crystal, symmetry, case, method, cell volume per atom [A^3/atom], experiment
Sc2Bi2Sb2Te9, Cm, at 1 GPa, r²SCAN+D3(BJ), 32, -
L12 TiCo3, -, +1.5% uniaxial strain along [111], PBEsol, 11, unstrained TiCo3 (Pm-3m): volume = 11.80 Å³/atom (diffraction)
tetragonal SbTeO, I4/mmm, -, SevenNet-l3i5 (machine-learned potential), 22, -
cubic ReFe2Al, F-43m, -, PBEsol, 12, -
AgPd3Au2Sn8, Pm, -, HSE06, 22, -
rhombohedral CsBiCl6, R-3m, -, WC, 34, -
UH2O4, Cmce, +1% biaxial strain in the (100) plane, SevenNet-l3i5 (machine-learned potential), 11, unstrained UH2O4 (Pbca): volume = 12.59 Å³/atom (diffraction)
Al5Sb3As2, C2, -, MACE-MPA-0+D3(BJ) (machine-learned potential), 26, -